DFT results

Pd$_3$Si in Pnma by SCAN => E$_{form}$ -0.67 eV/atom [observed: formation enthalpy = -253 kJ/mol (298 K)]
BaV$_2$O$_5$(SeO$_3$) in Pnma by AM05 => a-axis lattice constant 14.167 Å, unit cell dimension b 5.363 Å, c-axis length 9.096 Å [observed: a = 13.929, b = 5.379, c = 8.985 Å (296 K, diffraction, on the paper's own axes)]
lutetium nickel borocarbide (LuNi$_2$B$_2$C) in I4/mmm by B3LYP => single-crystal elastic constant C33 262 GPa, single-crystal elastic constant C44 58.7 GPa, single-crystal elastic constant C66 109 GPa [observed: C33 = 306.8 GPa (77 K, ultrasonic phase method), C44 = 59.7 GPa (77 K, ultrasonic phase method), C66 = 157.1 GPa (77 K, ultrasonic phase method)]
BaSn$_2$S$_5$ in Pccn by optB88-vdW => a-axis lattice constant 6.743 Å, unit cell dimension b 10.776 Å, c-axis length 11.341 Å [observed: a = 6.674, b = 10.607, c = 11.394 Å (293 K, diffraction, on the paper's own axes)]
D022 tantalum trialuminide in I4/mmm by MACE-MPA-0 (a learned potential that was trained on PBE), at its own relaxed structure and not DFT's => E$_{form}$ -0.34 eV/atom [observed: formation enthalpy = -95.3 kJ/mol (298 K, Knudsen effusion mass spectrometry)]
CsCl-type TlBr in Pm-3m by r2SCAN meta-GGA => ε$_{inf}$ 5.45 [observed: electronic permittivity = 5.34 (290 K)]
rutile nickel fluoride in P4$_2$/mnm by rev-vdW-DF2 => E$_{form}$ -1.77 eV/atom [observed: formation enthalpy = -159.5 kcal/mol (rutile)]
zinc aluminate spinel by RPBE (remark: without LO-TO splitting) => highest optical phonon frequency at Γ 721 cm-1 [observed: highest zone-centre phonon = 758 cm⁻¹ (single crystal, Raman)]
TmPt3 in Pm-3m by revTPSS (remark: 4f moments left out) => magnetic moment per atom 0.00 Bohr magnetons per atom
tetragonal TlInSe2 in I4/mcm by revPBE+D3 => single-crystal elastic constant C33 78.5 GPa, single-crystal elastic constant C44 15.2 GPa, single-crystal elastic constant C66 13.9 GPa [observed: C33 = 83.54 GPa (single crystal, ultrasonic pulse-echo overlap), C44 = 11.88 GPa (single crystal, ultrasonic pulse-echo overlap), C66 = 11.24 GPa (single crystal, ultrasonic pulse-echo overlap)]
xenotime-type lutetium phosphate by r²SCAN+rVV10 => single-crystal elastic constant C33 403 GPa, single-crystal elastic constant C44 88.4 GPa, single-crystal elastic constant C66 23.2 GPa [observed: C33 = 382 GPa (Brillouin scattering), C44 = 84.6 GPa (Brillouin scattering), C66 = 21.7 GPa (Brillouin scattering)]
cadmium chloride (CdCl$_2$) in R$\bar{3}$m, geometry: r2SCAN-rVV10 by DD-RSH-CAM with spin-orbit coupling => calculated direct gap E$_g$^dir 6.75 eV [observed: band gap = 6.4 eV (single crystal, near-normal-incidence reflectance)]
ceria (CeO$_2$) by GGA-PBEsol => bulk modulus 192 GPa [observed: bulk modulus = 220 GPa (fluorite)]
α-sodium antimony disulfide, structure relaxed at the r²SCAN level by TASK => calculated direct gap E$_g$^dir 1.81 eV [observed: NaSbS2 (alloy, Fm-3m): smallest direct gap = 2.0 eV (film, optical absorption)]
cesium bismuth bromide perovskite by r²SCAN-L => a-axis lattice constant 8.000 Å, c-axis length 9.909 Å [observed: a = 7.967, c = 9.842 Å (layered vacancy-ordered perovskite, 300 K, powder XRD)]
ferroelectric sodium nitrite by B3LYP (remark: the highest of several in any direction) => zone-centre longitudinal optic mode frequency 1414 cm-1
ErBiW$_2$O$_9$ in Pnma by revPBE+D3 (remark: 4f levels left out) => calculated energy gap 2.88 eV
potassium hydroxide (KOH) in P2$_1$/c by GGA-PBE => cell volume per atom 14.5 Å³ per atom [observed: volume = 14.04 Å³/atom (diffraction)]
cubic boron nitride by r²SCAN+D3 (remark: of the electrons alone, at long wavelengths) => refractive index 2.11, optical birefringence 0.000 [observed: refractive index = 2.117 (zincblende, nominally at 540-590 nm); BN (hexagonal layered (hBN), P63/mmc): size of the birefringence = 0.9 (single crystal, at 250 nm, optically negative, imaging spectroscopic ellipsometry)]
cobalt monoboride (CoB) in Pnma by r²SCAN+D4 => local spin moment on Co 0.00 μB
alpha-bismuth triborate in C2 by HSE06 hybrid DFT => calculated direct gap E$_g$^dir 5.81 eV
zinc-blende GaP in F-43m by BLYP => static k value 13.9 [observed: static permittivity = 11.1 (cubic)]
Li(H2SeO3)(HSeO3) in Pc by revPBE (remark: it relaxed far from the starting structure) => cell volume per atom 18.9 Å³ per atom [observed: volume = 10.77 Å³/atom (diffraction)]
iron(II) bromide (FeBr$_2$) in P$\bar{3}$m1 by PBEsol+U (remark: of the electrons alone, at long wavelengths, on the crystal relaxed again in that) => optical birefringence 0.297